Simulation summary

Compound & Space group & System & Method & Incompressibility [GPa] & lab value \\
\hline
orthorhombic NbWOsB & Cmc2$_1$, orthorhombic & - & r2SCAN meta-GGA & 310 & - \\
Na2ZrSe3 & C2/m & - & r2SCAN meta-GGA & 39 & - \\
KGdPt6B2 & P6/mmm & - & r2SCAN meta-GGA & 47 & - \\
Sr2Rh3CuP4 & P-4m2 & - & r2SCAN meta-GGA & 83 & - \\
orthorhombic Au$_2$AgIn & Pmmn, orthorhombic & - & r2SCAN meta-GGA & 111 & - \\
triclinic ordered Cs$_{0.5}$Rb$_{0.5}$NbO$_3$ & P$\bar{1}$, triclinic & - & r2SCAN meta-GGA & 29 & - \\
TiPdSi & Pnma & - & r2SCAN meta-GGA & 179 & - \\
cubic Cu$_3$Fe$_4$ScO$_{12}$ & Im$\bar{3}$, cubic & - & r2SCAN+U & 213 & - \\
cubic TmPt$_2$In & Fm$\bar{3}$m, cubic & - & GGA-PBE & 128 & - \\
spinel mercury chromite & - & - & GGA-PBE & 158 & - \\
hexagonal LuPdPb & P$\bar{6}$2m, hexagonal & - & r2SCAN meta-GGA & 97 & - \\
hexagonal WOsB$_3$ & P6$_3$mc, hexagonal & - & r2SCAN meta-GGA & 334 & - \\
orthorhombic Zr$_2$ZnGa$_6$ & Pmmm, orthorhombic & spin polarization neglected & GGA-PBE & 90 & - \\
tetragonal MgCoAl$_5$ & P4/mmm, tetragonal & - & r2SCAN meta-GGA & 97 & - \\
cubic Lu$_2$MgS$_4$ & Fd$\bar{3}$m, cubic & - & r2SCAN meta-GGA & 70 & - \\
RbLaTiO4 & P4/nmm & - & r2SCAN meta-GGA & 88 & - \\
Al6C3N2 & R-3m & - & GGA-PBE & 164 & - \\
LaAl2Si2 & P-3m1 & - & GGA-PBE & 73 & - \\
trigonal PbGe$_2$O$_6$ & P$\bar{3}$1m, trigonal & - & r2SCAN meta-GGA & 189 & - \\
Tl2HfF6 & Fm-3m & - & r2SCAN+rVV10 & 24 & - \\
rhombohedral Ti$_3$VC$_2$N$_2$ & R$\bar{3}$m, rhombohedral & - & r2SCAN meta-GGA & 292 & - \\
Ru2ZrSn & Fm-3m & - & r2SCAN meta-GGA & 209 & - \\
tetragonal Tl$_2$CdGeTe$_4$ & I$\bar{4}$2m, tetragonal & - & r2SCAN+rVV10 & 27 & - \\
chalcopyrite-type LiPN$_2$ & - & - & r2SCAN meta-GGA & 145 & - \\
hexagonal LiLu$_3$Au$_2$In$_3$ & P$\bar{6}$2m, hexagonal & - & r2SCAN meta-GGA & 80 & - \\
tetragonal LaPtGe & I4$_1$md, tetragonal & - & r2SCAN meta-GGA & 108 & bulk modulus = 144 GPa (tetragonal, non-centrosymmetric ordered alpha-ThSi2 type, 300 K, high-pressure synchrotron powder XRD) \\
K3Be4As4 & P-6m2 & - & r2SCAN meta-GGA & 38 & - \\
chalcopyrite copper aluminium disulphide & - & - & r2SCAN meta-GGA & 88 & bulk modulus = 94 GPa (chalcopyrite) \\
orthorhombic sodium metaplumbate & Immm, orthorhombic & - & r2SCAN meta-GGA & 84 & - \\
orthorhombic TiNb & Cmmm, orthorhombic & - & r2SCAN meta-GGA & 138 & - \\
Hf2BTe & P63/mmc & - & r2SCAN meta-GGA & 129 & - \\
CeNBr & P4/nmm & - & r2SCAN meta-GGA & 32 & - \\